DFT results

Hf3ZrS2Se6 (space group P3m1), on the lattice of Hf3TiS2Se6; SOGGA11; calculated band gap: 0.4 eV
WSn2PtTe8 (space group P3m1); HSE06; calculated band gap: 0.0 eV
K5Co2S4Br (space group I4mm); HSE06; calculated band gap: 3.6 eV
orthorhombic Al$_2$Ru (space group Fddd), under uniaxial strain of +2.4% in the [010] direction; sX-LDA; calculated band gap: 0.2 eV; vs observed: unstrained Al2Ru (Fddd): band gap = 0.3 eV (polycrystal, 95% dense, Arrhenius fit of resistivity above 500 K)
monoclinic C$_{12}$H$_{12}$S$_4$ (space group P2$_1$/c); r2SCANh; calculated band gap: 2.2 eV
triclinic Au$_2$GeS$_2$Se$_2$Sr (space group P1); PBEsol (remark: doubtful: it relaxed to a cell whose proportions differ from the given one's by over 8%); calculated band gap: 0.8 eV
CsKIn2Pb2 (space group P4mm); HSE06; calculated band gap: 0.0 eV
tetragonal Ba$_2$CoO$_6$Os (space group P4/mmm), P4/mmm ordering, 67% unlike pairs; HSE06; calculated band gap: 0.0 eV
rhombohedral ordered Mg$_{0.2}$Cd$_{0.8}$S$_{0.6}$Te$_{0.4}$ (space group R3m), under uniaxial strain of -3% in the [0001] direction; HSE06; calculated band gap: 1.2 eV
SrIn2SnO6 (space group R-3), -0.5% biaxial strain in the (0001) plane; PBEsol; calculated band gap: 2.4 eV
tetragonal Ga$_2$PtSiSr (space group I4mm), P = 7.5 GPa; SCAN; calculated band gap: 0.0 eV
cubic FeO$_6$Sr$_2$Zn (space group Fm$\bar{3}$m); HSE06; calculated band gap: 0.0 eV
monoclinic CuF$_3$ (space group C2/m), [010], [001] shear strain component = +4.5%; HSE06+D3(BJ); calculated band gap: 3.2 eV
Pb5Se2S2Te (space group Immm), on the lattice of Ba5Se2S2Te; r2SCAN; calculated band gap: 0.9 eV
rhombohedral As$_2$BeCs$_4$ (space group R$\bar{3}$m); LAK; calculated band gap: 1.1 eV
cubic Ga$_3$Ti (space group Pm$\bar{3}$m), in the unit cell of TiAl$_3$; HSE06; calculated band gap: 0.0 eV; vs observed: unstrained Ga3Ti (tetragonal, I4/mmm): band gap = 0 eV (a metal, no gap)
cubic GeS$_3$Sr (space group Pm$\bar{3}$m); SCAN; calculated band gap: 0.0 eV
Sn2GeS6 (space group R-3); M06-2X; calculated band gap: 4.7 eV
orthorhombic AlAu$_2$CuTe$_4$ (space group Aem2), P = 1 GPa; PBEsol; calculated band gap: 0.0 eV
tetragonal Pd$_2$PtTl (space group P4/mmm); MS2; calculated band gap: 0.0 eV
Pb2AlNbO6 (space group Fm-3m), +2.4% uniaxial strain along [110], other dimensions held; DD-RSH-CAM; calculated band gap: 4.5 eV
orthorhombic Mo$_5$Ta$_3$ (space group Imm2), P = 8 GPa; HSE06; calculated band gap: 0.0 eV
orthorhombic AgC$_6$F$_5$ (space group Cmcm); optPBE-vdW; calculated band gap: 3.0 eV
hexagonal MoNi$_7$ (space group P$\bar{6}$m2), +0.5% biaxial strain parallel to (0001); HSE06; calculated band gap: 0.0 eV
triclinic Ag$_2$Mo$_2$O$_7$, +2% biaxial strain parallel to (100); r2SCANh; calculated band gap: 3.2 eV; vs observed: unstrained Ag2Mo2O7 (P-1): band gap = 2.63 eV (diffuse reflectance)
tetragonal GeLaMn (space group P4/nmm), under uniaxial strain of -2% in the [001] direction; HSE06; calculated band gap: 0.0 eV
monoclinic PtSe$_6$TaTi (space group Cm), P = 1 GPa; HSE06; calculated band gap: 0.0 eV
monoclinic HgKS (space group C2/m); HSE06@PBE; calculated band gap: 1.7 eV
BaPdGa6 (space group P4/mmm), -1% biaxial strain in the (001) plane; LDA; calculated band gap: 0.0 eV
tetragonal AlO$_4$Pt (space group P$\bar{4}$2$_1$m); PBEsol; calculated band gap: 0.0 eV
Ba2FePbO6 (space group Fm-3m), at 6 GPa; PBEsol+U (remark: not the ground state); calculated band gap: 0.0 eV
rhombohedral Bi$_2$Se$_2$Te (space group R3m); HISS+SOC; calculated band gap: 0.2 eV; vs observed: Bi2Se2Te (alloy, R-3m): band gap = 0.25 eV (ARPES at 10-80 K)